Formula & Space group & Case & Functional & Result & experimental value \\
\hline
Ca2Ti2SnO8 & C2/m & +3% uniaxial strain along [001] & HSE06 & computed minimum direct band gap 4.785 eV; E(ε) − E(0) 7.275 meV per atom; stress along the uniaxial loading direction (positive for tension) 6.113 GPa & - \\
Sr4PbS5 & I4/m & - & HSE06 & computed minimum direct band gap 3.069 eV & - \\
HfPbO$_4$ & Cmmm, #65 & - & TM & computed minimum direct band gap 1.026 eV & - \\
AgAu$_3$Bi$_4$O$_8$ & R$\bar{3}$m, #166 & - & HSE06 & computed minimum direct band gap 1.624 eV & - \\
TlSbF6 & R-3m & started as R-3m & LDA & computed minimum direct band gap 3.170 eV & - \\
Cl & Cmce, #64 & +2.25% uniaxial strain along [100], other dimensions held & r²SCAN+D4 & computed minimum direct band gap 3.110 eV & - \\
CsKS & Pnma, #62 & on the lattice of RbKS & HSE06 & computed minimum direct band gap 3.734 eV & - \\
CaMg5As4 & P-3m1 & - & LDA (VWN) & computed minimum direct band gap 1.097 eV & - \\
CdGeI4 & C2/m & at 4 GPa & r²SCANh & computed minimum direct band gap 2.665 eV & - \\
Al$_3$VO$_7$ & R3m, #160 & - & r²SCAN50 & computed minimum direct band gap 8.533 eV & - \\
InGa$_5$Te$_3$Se$_3$ & Cm, #8 & -0.5% biaxial strain in the (001) plane & r²SCAN+D3(BJ) & computed minimum direct band gap 1.334 eV & - \\
C$_{10}$H$_6$O$_6$ & C2/c, #15 & at 0.5 GPa & HISS & computed minimum direct band gap 3.506 eV & - \\
AgHg$_2$GaTe$_4$ & I$\bar{4}$2m, #121 & -2.25% biaxial strain in the (001) plane & HSE06 & computed minimum direct band gap 0.532 eV; E(ε) − E(0) 5.042 meV per atom; mean in-plane stress (negative in compression) -1.089 GPa & - \\
BaSeI & Immm, #71 & - & rev-vdW-DF2 & computed minimum direct band gap 2.078 eV & - \\
Na$_2$SnCl$_4$ & Cmmm, #65 & on the lattice of Na2SnBr4 & SCAN+rVV10 & computed minimum direct band gap 3.535 eV & - \\
chalcopyrite AgGaS$_2$ & I$\bar{4}$2d, #122 & +3.6% biaxial strain in the (100) plane & r²SCAN0 & computed minimum direct band gap 3.091 eV; median photon energy of the optical transitions 7.899 eV & unstrained AgGaS2 (I-42d): band gap = 2.64 eV (optical absorption edge) \\